Ag2HgS2 (P21/c): theory against experiment

Volume: calculated: r2SCAN+rVV10 22.96 Å³/atom; r²SCAN 23.94 Å³/atom | lab: 20.34 Å³/atom (diffraction)
Density: calculated: r2SCAN+rVV10 6.95 g/cm³; r²SCAN 6.66 g/cm³ | lab: 7.846 g/cm³ (imiterite, calculated from cell, X-ray); 7.85 g/cm³ (imiterite)